rhombohedral Al$_{3}$CrO$_{6}$ (R3, no. 146) was studied in SCAN (remark: doubtful: the k-points may have missed a band edge, or a crossing of bands), where its CBM effective mass equals 2.89 m₀.
orthorhombic CoRhFe$_{2}$ (Cmcm, no. 63) (-1.5% equibiaxial strain in (001)) was studied in DFT-PBE, where its magnetic moment equals 2.13 μ_B/atom.
Within r²SCAN0, CdZn3Se4 (P-43m) is found to have a calculated electronic band gap of 3.17 eV. Experiment gives CdZn3Se4 (alloy, F-43m) a band gap of 2.46 eV (film, 15 K, photoluminescence).
Within r²SCAN+rVV10, monoclinic MoNbS$_{4}$ (Cm, no. 8) is found to have a mean S-site bond distance (CN = 3) of 2.437 Å.
NaAsNF (R3m) was studied in PBE+D3(BJ), where its lowest optical phonon frequency at Γ (imaginary shown as negative) equals 104.0 cm⁻¹, its one-third of the trace of the high-frequency dielectric tensor equals 5.453, its long-wavelength refractive index n$_{∞}$ averaged over polarisation directions equals 2.335 and its refractive index difference n$_{e}$ − n$_{o}$ equals -0.686.
Within PBE+U, orthorhombic Cr$_{4}$SrBaO$_{8}$ (Immm, no. 71) is found to have a magnetic moment of 0.00 μ_B/atom.
CaF2-type CoSi$_{2}$ (uniaxial strain ∥ [110]: -1.5%) was studied in GFN1-xTB (tight binding), where its lowest optical phonon frequency at Γ (imaginary shown as negative) equals 300.8 cm⁻¹.
InN (F-43m) (-2.4% biaxial strain in the (001) plane) was studied in DFT (LDA), where its calculated electronic band gap equals 0.00 eV. Measurements on unstrained InN (zincblende, F-43m) find a band gap of 0.61 eV (direct).
orthorhombic Al$_{2}$InSc$_{2}$N$_{5}$ (Immm, no. 71) (at 3 gigapascals) was studied in DFT-PBEsol, where its atomic volume equals 10.3 Å^3/atom.
defect chalcopyrite In$_{2}$CdTe$_{4}$ (uniaxial strain ∥ [001]: -0.8%) was studied in DFT-PBEsol (remark: doubtful), where its total (electronic + ionic) dielectric constant equals 13.4.
Within GW (G0W0@PBEsol), orthorhombic FePI (Pmn2$_{1}$, no. 31) is found to have a calculated smallest valence-to-conduction band gap at the same k-point of 0.438 eV.
Within DFT-PBEsol, tetragonal Ni$_{2}$Pt$_{3}$Mn$_{3}$ (P4mm, no. 99) (remark: not the ground state) is found to have a calculated density of 13.66 g/cc, an average nearest-neighbour interatomic distance of 2.564 Å, a cell length a of 3.797 Å, a c lattice constant of 7.313 Å and a mean Pt-site bond distance (CN = 12) of 2.677 Å.